| Formula | Symmetry | System | Method | Remark | Result | expt. |
|---|---|---|---|---|---|---|
| Sr2RuCoSi2 | P-4m2 | neutral Sr vacancy, 24-atom cell, from the pure elements | SevenNet-l3i5 (machine-learned potential) | - | E_form 1.8 eV | - |
| wolframite-type iron(II) molybdate (001) surface | P2/c | film thickness 9.8 Å | HISS | - | highest spin moment of any atom 3.532 μB | - |
| CeCu2Si2 (100) surface | I4/mmm | film thickness 8.1 Å | MS-PBEl | - | density of states within about 0.2 eV of the Fermi energy 1.448 states/eV per atom | - |
| SbAs3Te6 | P21/m | Pb_{As} defect (site 1 of 3), 1 in every 12 substituted | vdW-DF2 | doubtful: it includes the strain energy of another functional's geometry | energy of substitution -0.2 eV | - |
| Hf2Zr2S5Se3 | P3m1 | P substituting for S (site 5 of 5), 1 in 15 | MS-PBEl | doubtful | calculated max. energy gap near EF 0.467 eV | - |
| SrSnS2 | Pmn21 | - | SevenNet-l3i5 (machine-learned potential) | - | formation energy -1.3 eV atom⁻¹ | - |
| LuAgTe2 | P-3m1 | (11-20) surface, 10.6 Å film | HSE12s | - | electron affinity χ 3.9 eV | - |
| ordered Mg0.5Zn1.5LaIn2 | C222 | Cd_{In} defect (site 2 of 3), 1 in every 12 substituted | r²SCAN+rVV10+SOC | - | density of states within about 0.4 eV of the Fermi energy 0.337 states/eV per atom | - |
| NiCu8 | I4/mmm | - | DFT-PBEsol | - | formation energy 0.0 eV atom⁻¹ | - |
| Pd5Se | P-1 | - | DFT (r2SCAN) | - | unit-cell parameter a 4.381 Å; lattice constant b 5.098 Å; unit cell dimension c 5.335 Å; calculated density 11.00 g/cc; average nearest-neighbor distance 2.549 Å; Se–neighbour distance averaged over the 8 closest atoms 2.597 Å | - |
| NaTaBr6 | C2/m | - | PET-OMat-S+D3(BJ) (machine-learned potential) | - | formation energy -1.3 eV atom⁻¹ | - |
| SrMgAuAg | R3m | - | hybrid DFT (HSE06) | - | calculated band gap 0.0 eV | - |
| ordered Hf0.4Zr0.6N | I4/mmm | - | DFT-PBEsol | - | density of states within about 0.2 eV of the Fermi energy 0.319 states/eV per atom; Voigt–Reuss–Hill shear modulus 170.8 GPa; Hill Young's modulus EH 424.7 GPa; elastic stiffness coefficient c11 489.1 GPa; elastic stiffness coefficient c12 229.6 GPa; elastic stiffness coefficient c13 106.8 GPa | - |
| TaMoS3Se | R3m | V_{Se}[0] defect, 24-atom cell, μi = μi(pure element) | DFT (r2SCAN) | doubtful: it includes the strain energy of another functional's geometry | E_form 3.0 eV | - |
| Mg7In4Sn | P-3m1 | neutral In vacancy (site 1 of 2), 48-atom cell | DFT (r2SCAN) | - | density of states within about 0.4 eV of the Fermi energy 0.346 states/eV per atom | - |
| BaS3 | Aea2 | - | hybrid DFT (HSE06) | - | average volume per atom 29 A^3/atom | BaS3 (P21212): volume = 24.16 Å³/atom (diffraction) |